compound	symmetry	case	experiment	functional	remark	result
orthorhombic SnNa$_{2}$Br$_{4}$	Cmmm, orthorhombic	substitutional In impurity at the Sn site, substituted fraction x = 1/4	-	SCAN+rVV10	-	calculated largest energy gap near the Fermi level 1.128 eV; calculated HOMO-LUMO energy gap ΔE$_{HL}$ 0.495 eV
monoclinic Al$_{2}$In$_{5}$NP$_{6}$	Cm, monoclinic	-	-	HLE16	-	calculated largest energy gap near the Fermi level 0.933 eV; calculated HOMO-LUMO energy gap ΔE$_{HL}$ 0.933 eV
Al2PAs	P3m1	neutral As vacancy (site 4 of 4), 64-atom cell	-	TPSSh	doubtful	calculated largest energy gap near the Fermi level 0.657 eV; net spin magnetic moment per cell 0.500 Bohr magnetons; maximum local spin moment 0.047 Bohr magnetons
trigonal HgCd$_{5}$S$_{3}$Se$_{3}$	P3m1, trigonal	neutral Se vacancy defect (next to 3 Cd and 1 Hg), 48-atom supercell	-	HSE06	-	calculated largest energy gap near the Fermi level 1.236 eV; calculated HOMO-LUMO energy gap ΔE$_{HL}$ 1.236 eV
InGaZnO4	R3m	Fe substituting for In, 1 in 4	undoped InGaZnO4 (R-3m): band gap 3.5 eV (single crystal)	PBEsol	-	calculated largest energy gap near the Fermi level 0.677 eV; calculated HOMO-LUMO energy gap ΔE$_{HL}$ 0.677 eV
tetragonal Mg$_{2}$GeSe$_{4}$	I$\bar{4}$2m, tetragonal	neutral Se-on-Ge antisite, 35-atom supercell	undoped Mg2GeSe4 (orthorhombic, Pnma): band gap 2.02 eV (single crystal)	RS-DDH	-	calculated largest energy gap near the Fermi level 2.053 eV; calculated HOMO-LUMO energy gap ΔE$_{HL}$ 2.053 eV
orthorhombic Ni$_{2}$CoRb$_{2}$S$_{4}$	Fmmm, orthorhombic	neutral Co-on-Ni antisite, 36-atom supercell	-	HSE06	-	calculated largest energy gap near the Fermi level 2.215 eV; calculated HOMO-LUMO energy gap ΔE$_{HL}$ 2.215 eV; net spin magnetic moment per cell 5 Bohr magnetons; maximum local spin moment 1.086 Bohr magnetons
monoclinic ZrSnK$_{2}$Se$_{4}$	P2/m, monoclinic	neutral native Se interstitial, 32-atom supercell	-	SOGGA11-X	-	calculated largest energy gap near the Fermi level 2.158 eV; calculated HOMO-LUMO energy gap ΔE$_{HL}$ 2.158 eV; net spin magnetic moment per cell 0.000 Bohr magnetons; maximum local spin moment 0.000 Bohr magnetons
cubic MnCaCs$_{2}$F$_{6}$	Fm$\bar{3}$m, cubic	-	-	DD-PBE0	-	calculated largest energy gap near the Fermi level 8.573 eV; calculated HOMO-LUMO energy gap ΔE$_{HL}$ 8.573 eV; maximum local spin moment 4.523 Bohr magnetons
HfZrGe2O8	Pm	-	-	HSE06	-	calculated largest energy gap near the Fermi level 3.846 eV; calculated HOMO-LUMO energy gap ΔE$_{HL}$ 3.846 eV
orthorhombic HgK$_{2}$Te$_{2}$	Ibam, orthorhombic	substitutional Sb impurity at the Te site, substituted fraction x = 1/12	-	PBE0	-	calculated largest energy gap near the Fermi level 1.581 eV; calculated HOMO-LUMO energy gap ΔE$_{HL}$ 1.581 eV; net spin magnetic moment per cell 1 Bohr magnetons; maximum local spin moment 0.507 Bohr magnetons
trigonal VBr$_{2}$	P$\bar{3}$m1, trigonal	-	-	HSE06+D3(BJ)	not the ground state	calculated largest energy gap near the Fermi level 3.801 eV; calculated HOMO-LUMO energy gap ΔE$_{HL}$ 3.801 eV; maximum local spin moment 2.733 Bohr magnetons
tetragonal AlRb$_{3}$F$_{6}$	I4/m, tetragonal	neutral interstitial Cu atom, 30-atom supercell	-	HSE06	doubtful	calculated largest energy gap near the Fermi level 2.123 eV; net spin magnetic moment per cell 1 Bohr magnetons; maximum local spin moment 0.272 Bohr magnetons
orthorhombic AlGa$_{6}$P$_{3}$As$_{4}$	Imm2, orthorhombic	-	-	HSE06	-	calculated largest energy gap near the Fermi level 2.031 eV; calculated HOMO-LUMO energy gap ΔE$_{HL}$ 2.031 eV
monoclinic Ge$_{7}$Si$_{3}$	Cm, monoclinic	-	-	mBJ	-	calculated largest energy gap near the Fermi level 1.051 eV; calculated HOMO-LUMO energy gap ΔE$_{HL}$ 1.051 eV
monoclinic TiZrHf$_{2}$Se$_{8}$	P2/m, monoclinic	substitutional vanadium impurity at the Hf site, substituted fraction x = 1/6	-	HSE06+D3(BJ)	doubtful: the moment doesn't fit the electron count, so bands are partly filled on this k-mesh	calculated largest energy gap near the Fermi level 0.554 eV; calculated HOMO-LUMO energy gap ΔE$_{HL}$ 0.000 eV; net spin magnetic moment per cell 2 Bohr magnetons; maximum local spin moment 1.872 Bohr magnetons
monoclinic Al$_{2}$In$_{5}$Sb$_{7}$	Cm, monoclinic	substitutional Ga impurity at the Al site (site 1 of 2), substituted fraction x = 1/6	-	HSE06	-	calculated largest energy gap near the Fermi level 0.607 eV; calculated HOMO-LUMO energy gap ΔE$_{HL}$ 0.607 eV
CdI2-type HfSe$_{2}$	-	-	band gap 1.31 eV (20 K, transmittance and thermoreflectance)	HSE06	-	calculated largest energy gap near the Fermi level 1.195 eV; calculated HOMO-LUMO energy gap ΔE$_{HL}$ 1.195 eV
orthorhombic FeLiPO$_{4}$	Cmcm, orthorhombic	-	-	r2SCAN	-	calculated largest energy gap near the Fermi level 0.580 eV; calculated HOMO-LUMO energy gap ΔE$_{HL}$ 0.462 eV
AlOCl	-	neutral Cl vacancy defect in a sheet, 24-atom supercell	-	HSE06	doubtful	calculated largest energy gap near the Fermi level 2.285 eV
PbRuTeO6	P312	-	-	r2SCAN	-	calculated largest energy gap near the Fermi level 0.356 eV; calculated HOMO-LUMO energy gap ΔE$_{HL}$ 0.325 eV
rhombohedral CuCo$_{3}$Mg$_{2}$O$_{8}$	R3m, rhombohedral	neutral Cu-on-Mg antisite (4-fold site), 28-atom supercell	-	HSE06	-	calculated largest energy gap near the Fermi level 1.169 eV; calculated HOMO-LUMO energy gap ΔE$_{HL}$ 0.525 eV; net spin magnetic moment per cell 5 Bohr magnetons; maximum local spin moment 0.809 Bohr magnetons
Cd5OS4	I-4m2	-	-	HSE06	-	calculated largest energy gap near the Fermi level 1.708 eV; calculated HOMO-LUMO energy gap ΔE$_{HL}$ 1.708 eV
tetragonal SnCdRb$_{2}$Te$_{4}$	I$\bar{4}$2m, tetragonal	neutral interstitial F atom, 32-atom supercell	-	HSE06	-	calculated largest energy gap near the Fermi level 1.592 eV; calculated HOMO-LUMO energy gap ΔE$_{HL}$ 0.000 eV